Within HSE12s, cubic AlNiAgTi [F-43m, #216] is found to have a density of states within about 0.2 eV of the Fermi level of 0.390 states/eV per atom and a mean Fermi velocity of 4.992 10⁵ m/s. orthorhombic ZnAgPdSc [Imm2, #44] was studied in AM05, where its computed band gap equals 0.00 eV. hexagonal Mg3BN3 [P6_3/m, #176] (pressure: 3 GPa) was studied in DFT-HSE06, where its computed band gap equals 3.35 eV. defect chalcopyrite Ga2MnS4 ((001) biaxial strain, ε = +1.5%) was studied in SevenNet-0 (machine-learned potential), where its volume equals 22.8 Å³ per atom. When unstrained Ga2MnS4 (C2/c) is measured, the volume is 20.77 Å³/atom (diffraction). Within DFT-HSE06, tetragonal V3HfP2 [I4mm, #107] ((110) plane strained biaxially by +1.5%, remaining dimensions unchanged) is found to have a density of states within about 0.2 eV of the Fermi level of 0.485 states/eV per atom, an energy relative to the unstrained cell of 9.882 meV/atom and a mean in-plane stress, positive in tension of 7.352 GPa. monoclinic Al3GaN3P [Cm, #8] ((010) biaxial strain, ε = +1.5%) was studied in DFT (LDA), where its volume equals 12.8 Å³ per atom. Within DFT-r2SCAN, hexagonal V3Te4 [P6_3/m, #176] (remark: without LO-TO splitting) is found to have a highest zone-center phonon of 290 cm⁻¹. rhombohedral PtTe [R-3m, #166] (under uniaxial strain of +2.4% in the [1-100] direction, other dimensions fixed) was studied in rev-vdW-DF2, where its density of states within about 0.2 eV of the Fermi level equals 0.519 states/eV per atom, its mean Fermi velocity equals 7.033 10⁵ m/s, its energy relative to the unstrained cell equals 5.675 meV/atom and its uniaxial stress, positive in tension equals 2.977 GPa.